Calculated properties

* perovskite KCoF3 (Pm-3m): PBE (remark: not the ground state) density of states within about 0.2 eV of the Fermi level 0.923 states/eV per atom, spin polarisation near the Fermi level -100 %, largest spin moment on one atom 2.810 μB; vs experiment: ordered moment 3.3 μB (perovskite, for Co)
* IrNi3Sn4 (R3m, No. 160): LDA density of states within about 0.2 eV of the Fermi level 0.410 states/eV per atom
* La8S (P-62m): WC density of states within about 0.2 eV of the Fermi level 1.340 states/eV per atom
* NiRu (Pm-3m), on the lattice of NiAl: PBEsol density of states within about 0.2 eV of the Fermi level 1.096 states/eV per atom, mean Fermi velocity 4.336 10⁵ m/s, largest spin moment on one atom 0.000 μB, Drude plasma energy (mean over directions) 7.561 eV, resistivity times mean free path, ρλ (mean over directions) 4.623 10⁻¹⁶ Ω m²
* beta-Co: PW91 density of states within about 0.2 eV of the Fermi level 1.168 states/eV per atom, mean Fermi velocity 3.758 10⁵ m/s, spin polarisation near the Fermi level -73.79 %, shear modulus (Hill average) 99.24 GPa, Young's modulus (Hill average) 258.8 GPa, elastic constant C11 297.8 GPa; vs experiment: Young's modulus 199.7 GPa (β (fcc), 298 K), C11 225 GPa (298 K); Co (P63/mmc): shear modulus 77.47 GPa (polycrystal, averaged literature data, extrapolated to 0 K with empirical linear temperature law)
* cubic perovskite BaRuO3 (Pm-3m, No. 221), external pressure of 4 GPa: PBEsol density of states within about 0.2 eV of the Fermi level 0.713 states/eV per atom, spin polarisation near the Fermi level 2.85 %, largest spin moment on one atom 0.546 μB
* GeScInTe4 (I-4m2): LDA density of states within about 0.2 eV of the Fermi level 0.392 states/eV per atom
* Zr2CSn MAX phase, ε_biax = +1.5% in the (0001) plane: r²SCAN density of states within about 0.2 eV of the Fermi level 0.360 states/eV per atom, energy relative to the unstrained cell 6.331 meV/atom, mean in-plane stress, positive in tension 3.817 GPa